{"compound": "Sm-type Li", "method": "MEAM (force field)", "E − E_fcc [meV atom⁻¹]": 0.29}
{"compound": "zirconium sulfide (ZrS2)", "system": "atomically thin sheet, biaxial in-plane strain ε = -1.5%", "method": "DFT-PBEsol", "lowest zone-centre optic mode frequency (negative when imaginary) [1/cm]": 108.1}
{"compound": "Ag3In3Au2 intermetallic", "space_group": "Pmm2, #25", "system": "under an applied pressure of 4 GPa", "method": "DFT (r2SCAN)", "calculated energy gap [eV]": 0.00}
{"compound": "In2AlPAs2", "space_group": "Cm", "system": "at 8 GPa", "method": "DFT-PBE", "first-shell Al bond distance (max.) [Å]": 2.413, "volume change [%]": -10.21}
{"compound": "NiCoGeSi", "space_group": "P21, #4", "system": "ε_biax = -1.5% in the (100) plane, all other strains zero", "method": "PW91", "total density of states (TDOS) at EF [states/eV per atom]": 0.466}
{"compound": "magnesium zinc oxide (MgZnO2)", "space_group": "R-3m, #166", "method": "DFT-PBEsol", "energy relative to the P-3m1 ordering [meV atom⁻¹]": -3.267}
{"compound": "tantalum carbide (TaC)", "space_group": "F-43m, #216", "method": "DFT (LDA)", "mean atomic volume [Å³/atom]": 13.6, "experimental value": "TaC (Fm-3m): volume 11.04 Å³/atom (diffraction)"}
{"compound": "niobium molybdenum nitride (Nb3MoN4)", "space_group": "Pmm2, #25", "system": "+4.5% [010] uniaxial strain", "method": "DFT (r2SCAN)", "first-shell N bond distance (max.) [Å]": 2.269, "mean transverse normal strain [%]": -0.844}